DFT results

With vdW-DF-cx, we obtain for scheelite-type strontium molybdate an enthalpy of formation of -2.66 eV per atom. Experimentally, it has a formation enthalpy of -2.67 eV/atom (298 K).
Calculations on inverse spinel NFO (#74) with r²SCAN+U yield an enthalpy of formation of -1.60 eV per atom. As measured, NiFe2O4 (alloy, Fd-3m) has a formation enthalpy of -1071 kJ/mol (298.15 K, assessed experimental thermochemistry).
Calculations on rock-salt LiBr (Fm-3m) with vdW-DF3-opt2 (remark: without LO-TO splitting) yield an ω_max(Γ) of 175 cm-1. Experimentally, LiBr (Fm-3m) has a highest zone-centre phonon of 170 cm⁻¹ (film, far-infrared transmission).
Calculations on zincblende aluminium phosphide (#216) with MACE-MPA-0 (a learned potential that was trained on PBE), at its own relaxed structure and not DFT's yield an enthalpy of formation of -0.63 eV per atom. In experiments on it, the formation enthalpy is -0.8633 eV/atom (sphalerite).
Calculations on FeSi-type osmium monosilicide (#198) (based on the r2SCAN crystal structure) with G0W0 from PBE yield a calculated E_gap of 0.68 eV. As measured, it has a band gap of 0.34 eV (direct).
Calculations on orthorhombic Fe₂CuS₃ with revPBE+D3 (remark: D3 may have made this false; it relaxed far from the starting structure) yield a Fe spin moment of 1.89 Bohr magnetons. When Fe2CuS3 (Pnma) is measured, the ordered moment is 3.2 μB (orthorhombic cubanite, single crystal, for Fe, neutron diffraction).
With LDA, we obtain for wurtzite CdSe (P63mc) an atomic volume of 27.1 Å3/atom. Experimentally, CdSe (P63mc) has a volume of 28.05 Å³/atom (diffraction).
With B3LYP, we obtain for sodalite-type WAl₆Ca₄O₁₆ (#217) a calculated Eg (direct) of 5.80 eV.